Formula, Symmetry, System, Functional, Atomic volume [Å³ per atom], lab value
Mg2CdZn2S5, R3m, -, DFT (r2SCAN), 21.9, -
Sc₂TiS₄, Cmmm, -, HSE12s, 19.0, -
YTi2Rh3, P4/mmm, -, DFT (r2SCAN), 16.5, -
W₂CuAl₅, P4/mmm, -, DFT (LDA), 14.1, -
Sb₂Se₂Te, Cm, -, HSE06+D3(BJ), 27.0, Sb2Se2Te (R3m): volume 28.79 Å³/atom (diffraction)
chalcopyrite CuBSe₂, -, (100) in-plane biaxial strain of -3%, DFT (LDA), 15.7, -
LiAlSe₂, I4̄2d, -, DFT-PBEsol, 22.9, -
TiNi₂P₂, I4/mmm, -, PET-OMat-S (machine-learned potential), 12.3, -
Ti₂TaCN₂, Imm2, -, hybrid DFT (HSE06), 10.0, -
ScPdAg, P6₃/mmc, -, DFT-PBEsol, 17.2, -
Mg₄S₂SeTe, Amm2, -, SCAN, 25.8, -
Y₃GaO₆, Cmc2₁, external pressure of 8 GPa, r²SCAN+D3(BJ)+SOC, 12.5, -
TaMn₄Os, F4̄3m, -, DFT (r2SCAN), 12.1, -
Ru₂CoAl₃, P4/mmm, -, hybrid DFT (HSE06), 12.5, -
Cs3K2AgSb2, R-3m, -3% biaxial strain in the (0001) plane, hybrid DFT (HSE06), 40.4, -
ordered Hf₀.₅Zr₀.₅Zn, Fm3̄m, -, MACE-MPA-0 (machine-learned potential), 18.3, -
MgCdGe₂P₃As, P1, under uniaxial strain of +4.5% in the [010] direction, DFT (r2SCAN), 23.2, -
InGa₃As₂Sb₂, R3m, (112̄0) in-plane biaxial strain of +1.5%, hybrid DFT (HSE06), 28.0, -
PbH4, C2/c, at 8 GPa, rVV10, 9.1, -
VPt, P4/mmm, -2% uniaxial strain along [001], MEAM (force field), 13.7, unstrained VPt (P4/mmm): volume 14.08 Å³/atom (diffraction)
Na₂AgF₃, Immm, -, vdW-DF3-opt1, 13.2, -
ZrNbGe₂Sb₂, P4mm, -, DFT-PBEsol, 19.6, -
BaSrCa2Cu, P4/mmm, -, r²SCAN+SOC, 42.3, -
Cu₂InAlSe₃S, P1, -, HISS, 22.2, -